Simulation summary

crystal & symmetry & system & lab value & method & remark & result \\
\hline
CsBrF6 & R-3m & - & - & RS-DDH & - & calculated electronic band gap 7.05 eV \\
AlAs2In4N3 & Cm, monoclinic & +2% [010] uniaxial strain, lateral dimensions fixed & - & r2SCAN+D3(BJ) & - & calculated electronic band gap 0.00 eV \\
Fe3As & Pm-3n & - & - & MS-PBEl & - & total magnetic moment per atom 1.88 μ_B/atom \\
ordered Sc0.6Ga0.4N & I-4m2, tetragonal & - & - & r2SCAN & - & effective mass of electrons 0.85 mₑ \\
F6MnRbV & P312, trigonal & lattice fixed to that of KMnVF6 & - & r2SCAN & - & largest atomic spin magnetic moment 4.571 μB \\
CuGeRh2 & Fm-3m, cubic & - & - & PBEsol+SOC & - & elastic stiffness c44 98.43 GPa; VRH Poisson's ratio 0.348; polycrystalline longitudinal sound velocity 5.529 km/s; aggregate shear-wave velocity VS 2.672 km/s; Debye temperature ΘD from the average sound velocity 381.2 K \\
MnO6SeSr & P312, trigonal & lattice fixed to that of SrMnSO6 & - & ωB97X & - & calculated electronic band gap 8.60 eV \\
titanium diselenide (TiSe2) & P6_3mc, hexagonal & -3% equibiaxial strain in (0001) & unstrained TiSe2 (P-3m1): volume = 21.60 Å³/atom (diffraction) & LDA & - & volume 19.5 Å³/atom \\
Au4In3Sn3 & P2/c, monoclinic & - & - & PET-OMat-S (machine-learned potential) & - & formation energy per atom -0.17 eV/atom \\
copper(I) tetracyanoborate (CuBC4N4) & P-43m, cubic & +1% equibiaxial strain in (110) & unstrained CuBC4N4 (P-43m): density = 1.849 g/cm³ (from X-ray cell) & HSE06 & - & ρ_calc 1.829 g/cm^3; mean nearest-neighbour distance 1.278 Å; minimum first-shell distance around C 1.152 Å; longest center-to-vertex distance in the C coordination polyhedron 1.152 Å; out-of-plane strain ε⊥ for the (110) orientation -1.385 % \\
B2 AgSc & Pm-3m & - & - & PBEsol & without LO-TO splitting & highest optical phonon frequency at Γ 167 cm^-1 \\
zircon-type ytterbium orthovanadate & - & - & volume = 12.87 Å³/atom (diffraction) & HSE06 & - & volume 12.7 Å³/atom \\
Mn8Ta3TiW4 & Pm-3m, cubic & - & - & r2SCAN & doubtful: a missing or small moment may come from starting with too little spin, or none & formation energy per atom 0.04 eV/atom \\
HfS6Zr2 & P-31m, trigonal & lattice fixed to that of HfTi2S6 & - & evGW0@r2SCAN & - & calculated electronic band gap 1.19 eV \\
BiIrLaO6 & P-31c, trigonal & - & - & MS-B86bl & doubtful: it includes the strain energy of another functional's geometry & formation energy per atom -1.46 eV/atom \\
CdO6SnZn3 & R3m, rhombohedral & - & - & SevenNet-0 (machine-learned potential) & - & formation energy per atom -1.35 eV/atom \\
BiO2SeY & Cmcm, orthorhombic & -1.2% equibiaxial strain in (100) & - & r2SCAN & - & volume 17.7 Å³/atom \\
Cu2SnTe3 & Imm2, orthorhombic & at p = 1 GPa & - & PBEsol & - & volume 27.5 Å³/atom \\
Cu2P2Sn & P-3m1, trigonal & - & - & HSEsol & - & density of states within about 0.2 eV of the Fermi energy 0.313 states/eV per atom \\
Ag2GaSbSe4 & Fmm2, orthorhombic & - & - & HSE06 & - & calculated electronic band gap 0.78 eV \\
HgZn4S2Te3 & Cm & -2.25% biaxial strain in the (001) plane & - & LDA & - & calculated minimum direct energy gap 0.375 eV \\
CsInSe2Zn & Cmme, orthorhombic & - & - & r2SCAN & - & formation energy per atom -0.80 eV/atom \\
Br4Fr3K & Cmmm, orthorhombic & +3% strain applied along the [010] axis & - & r2SCAN & - & E(ε) − E(0) 3.198 meV atom⁻¹; uniaxial stress σ (positive in tension) 0.712 GPa \\
HfSn4Se10 & P-3m1 & +0.5% biaxial strain in the (0001) plane & - & rev-vdW-DF2 & - & direction-averaged hole mass mh (harmonic mean) 0.547 mₑ; E(ε) − E(0) 0.441 meV atom⁻¹; mean in-plane stress σ∥ (positive = tensile) 0.566 GPa \\
Ga2Li3Ni3 & Pmmm, orthorhombic & - & - & PBEsol & - & minimum optical phonon frequency ω_min at the Γ point (imaginary modes negative) 133.8 cm^-1 \\
GeN & Pnnm, orthorhombic & - & - & HSE06 & - & VRH Poisson's ratio 0.186; polycrystalline longitudinal sound velocity 5.931 km/s; aggregate shear-wave velocity VS 3.684 km/s; Debye temperature ΘD from the average sound velocity 495.5 K \\
niobium disulfide (NbS2) & R3m, rhombohedral & - & NbS2 (phase not stated): formation enthalpy = -356 kJ/mol, or -1.23 eV/atom (298.15 K) & r2SCAN+D3(BJ) & - & formation energy per atom -1.26 eV/atom \\
NiPd4RuSi3 & Amm2, orthorhombic & - & - & MACE-MPA-0 (machine-learned potential) & - & minimum optical phonon frequency ω_min at the Γ point (imaginary modes negative) 71.94 cm^-1 \\
AgScSe2 & P-3m1, trigonal & +0.75% equibiaxial strain in (10-10) & - & AM05 & doubtful & effective mass of electrons 0.43 mₑ \\
NbRhV4 & F-43m, cubic & +3% strain applied along the [001] axis & - & r2SCAN & - & density of states within about 0.2 eV of the Fermi energy 1.236 states/eV per atom; E(ε) − E(0) 6.600 meV atom⁻¹; uniaxial stress σ (positive in tension) 4.894 GPa \\
CuRh2Te4 & Fd-3m, cubic & - & - & MACE-MPA-0 (machine-learned potential) & - & incompressibility 79 GPa \\
Br6I3LiRb2 & C2/m, monoclinic & - & - & PBEsol & - & effective mass of electrons 0.75 mₑ \\